{"formula": "NiAl", "sg": "R-3m", "case": "Au substituting for Ni, under +1.6% of biaxial strain in the (0001) plane ({111} on the underlying cubic axes), 1 in 16", "xc": "DFT-PBE", "substitution energy [eV]": 0.34}
{"formula": "Ta8C5", "sg": "R-3m", "xc": "MACE-MPA-0 (machine-learned potential)", "volume [Å³/atom]": 13.0}
{"formula": "rutile (O₂Ti)", "experiment": "volume = 10.41 Å³/atom (diffraction)", "xc": "PET-MAD-S 1.6 (machine-learned potential)", "volume [Å³/atom]": 10.4}
{"formula": "α-quartz O₂Si", "experiment": "O2Si (P42/mnm): optical gap = 8.75 eV (single crystal, 290 K, optical absorption threshold)", "xc": "DFT (LDA)", "calculated Eg^dir [eV]": 5.896}
{"formula": "PbSe₂Sn", "sg": "R-3m", "case": "(11-20) surface, slab thickness = 8.5 Å", "xc": "DFT-PBE", "electron affinity [eV]": 3.68}
{"formula": "Li9PN2", "sg": "R-3m", "xc": "optB88-vdW", "electron effective mass [m_e]": 0.36}
{"formula": "O₂PbSn", "sg": "P4mm", "xc": "DFT (LDA)", "isotropic shear modulus μ (Hill approximation) [GPa]": 25.35, "Young's modulus E in the Hill approximation [GPa]": 64.21}
{"formula": "ordered InTe₀.₂₅Se₀.₂₅S₀.₅", "sg": "P3m1", "xc": "PBE0", "calculated bandgap [eV]": 1.47}
{"formula": "Au₃In", "case": "(100) thin film, approximately 7 Å thick, with Co on the outermost Au sites", "xc": "DFT (LDA)", "work function φ [eV]": 4.62}
{"formula": "Al₂MgN₄Ti", "sg": "P-6m2", "xc": "DFT-PBEsol", "isotropic shear modulus μ (Hill approximation) [GPa]": 83.55, "Young's modulus E in the Hill approximation [GPa]": 218.1, "second-order elastic constant C11 [GPa]": 317.4, "second-order elastic constant C12 [GPa]": 234.6, "second-order elastic constant C13 [GPa]": 73.21, "second-order elastic constant C33 [GPa]": 311.9}
{"formula": "GeN₄Sn₂", "sg": "I-42d", "xc": "DFT-PBE", "calculated bandgap [eV]": 0.73}
{"formula": "B₅CLa", "sg": "P4mm", "xc": "PET-MAD-S 1.6 (machine-learned potential)", "remark": "without LO-TO splitting", "ω_max(Γ) [1/cm]": 1183}
{"formula": "AuNi", "sg": "R-3m", "case": "(10-10) surface, slab thickness = 5.7 Å", "xc": "DFT-PBE", "surface energy per unit area [J m⁻²]": 1.08}
{"formula": "SnSiO4", "sg": "Cmmm", "case": "(010) surface, 12.9 Å film", "xc": "HSE06@PBE", "E_vac − E_VBM [eV]": 8.59}
{"formula": "BiNa₆Tl", "sg": "R-3m", "xc": "DFT-PBEsol", "unit-cell parameter a [Å]": 5.392, "unit cell dimension c [Å]": 26.96}
{"formula": "Al2GeSiO7", "sg": "Cm", "case": "(010) surface, 7.8 Å film", "xc": "DFT-PBE", "E_vac − E_VBM [eV]": 7.38}
{"formula": "AgC₂KMo₂", "sg": "P-6m2", "case": "neutral Agᵢ, 24-atom simulation cell", "xc": "DFT-PBEsol", "remark": "doubtful: the average over energy may be far from the value at the Fermi level itself, and can even change the other way", "mean density of states in a window of roughly ±0.4 eV centred on EF [states/eV per atom]": 0.518}
{"formula": "ordered Cd₀.₇₅Zn₀.₂₅Se₀.₅Te₀.₅", "sg": "Cm", "case": "(010) surface, slab thickness = 6.6 Å", "xc": "DFT-PBE", "surface energy per unit area [J m⁻²]": 0.23}
{"formula": "AlB₃In₂N₆", "sg": "Cm", "xc": "MACE-MPA-0 (machine-learned potential)", "K0 [GPa]": 137}
{"formula": "ordered Ga₀.₆Al₀.₄As", "sg": "Imm2", "case": "(100) surface, slab thickness = 4.1 Å", "xc": "SCAN", "E_vac − E_VBM [eV]": 5.64}
{"formula": "C₂MoSi", "sg": "P3m1", "xc": "DFT-PBE", "mean density of states in a window of roughly ±0.4 eV centred on EF [states/eV per atom]": 0.347}
{"formula": "MoNbW", "sg": "Fmm2", "case": "(100) surface, slab thickness = 4.8 Å", "xc": "DFT (LDA)", "mean density of states in a window of roughly ±0.2 eV centred on EF [states/eV per atom]": 1.450}
{"formula": "ordered NaTa₀.₅Nb₀.₅O₃", "sg": "R3", "xc": "SevenNet-l3i5 (machine-learned potential)", "K0 [GPa]": 109}
{"formula": "ordered In₀.₇₅Ga₀.₂₅P", "sg": "R3m", "case": "(11-20) surface, slab thickness = 4.1 Å", "xc": "PBE+D3", "remark": "doubtful: it includes the strain energy of another functional's geometry", "surface energy per unit area [J m⁻²]": 0.66}